Crystal & Space group & Case & Method & Result & lab value \\
\hline
GaAlO$_3$ (gallium aluminum oxide) & R3c, rhombohedral & - & HSE06 & calculated smallest valence-to-conduction band gap at the same k-point 5.981 eV & GaAlO3 (alloy, R-3c): band gap 6.45 eV (film, XPS energy-loss onset) \\
NOClF$_4$ & I4cm, tetragonal & pressurized to 4.5 GPa & HSE06+D3 & calculated smallest valence-to-conduction band gap at the same k-point 3.981 eV & - \\
HfTiSn$_2$C$_4$ (hafnium titanium tin carbide) & P3m1, trigonal & - & HSE12s & calculated smallest valence-to-conduction band gap at the same k-point 2.105 eV & - \\
rock-salt CaSe & Fm-3m & - & DD-RSH-CAM & calculated smallest valence-to-conduction band gap at the same k-point 4.568 eV & smallest direct gap 4.9 eV \\
BaMgB2O5 & C2 & -0.5% biaxial strain in the (100) plane & HSE06 & calculated smallest valence-to-conduction band gap at the same k-point 6.446 eV; strain energy 0.229 meV atom⁻¹; half-trace of the in-plane stress tensor (compression negative) -0.553 GPa & - \\
cubic double perovskite TaAlSr$_2$O$_6$ & - & - & ωB97X & calculated smallest valence-to-conduction band gap at the same k-point 10.42 eV & - \\
Ca$_2$Al$_2$Se$_5$ (calcium aluminum selenide) & P$\bar{3}$m1, trigonal & - & LDA & calculated smallest valence-to-conduction band gap at the same k-point 0.740 eV & - \\
Cs2PbS2O8 & R-3m & - & HSE06 & calculated smallest valence-to-conduction band gap at the same k-point 6.006 eV & - \\